First-principles data

compound	space group	case	method	result	expt.
rock-salt AgF	Fm-3m	-	PBE+SOC	average band velocity magnitude at E_F 2.081 10⁵ m/s	-
MoSSe	P-6m2	+3.6% shear strain between [1-100] and [11-20]	GFN1-xTB (tight binding)	theoretical band gap 0.53 eV	MoSSe (P3m1): band gap 1.96 eV (film, 1 layer, 13 K, scanning tunnelling spectroscopy)